Calculations on ordered InP0.25As0.25Sb0.5 (space group P-4m2, #115) with PBEsol yield a volume of 30.6 Å³/atom.
With PBEsol, we obtain for WGe5C6 (space group C222, #21) (pressurized to 12 GPa) a volume of 11.6 Å³/atom.
With PBEsol, we obtain for Cd3HgZn2Te3Se3 (space group Cm, #8) a volume of 29.0 Å³/atom.
With PBEsol, we obtain for infinite-layer CaCuO2 a volume of 11.5 Å³/atom.
Calculations on MoN (space group P63/mmc, #194) (under biaxial strain of -2.4% in the (11-20) plane) with r²SCAN yield a volume of 9.7 Å³/atom. When unstrained MoN (P63mc) is measured, the volume is 10.01 Å³/atom (diffraction).
Calculations on Sr2SnO4 (space group Pbam) with HSE06 yield a volume of 14.7 Å³/atom.
With r²SCAN+D3(BJ), we obtain for InAl6N7 (space group R3m, #160) (+1% [0001] uniaxial strain) a volume of 11.1 Å³/atom.
With HISS, we obtain for NaInTiF6 (space group P312) a volume of 17.9 Å³/atom.